DFT results

## SnSi3O8 (C2/m)
GGA-PBEsol results
lattice constant a: 8.600 Å
lattice constant b: 5.687 Å
lattice constant c: 4.367 Å
density: 5.148 g/cm³
mean distance to the nearest neighbour: 1.812 Å
mean distance from Sn to its 6 nearest neighbours: 2.014 Å

## B1 strontium monoselenide
LAK results
volume: 31.6 Å³/atom
experiment: volume = 30.23 Å³/atom (diffraction)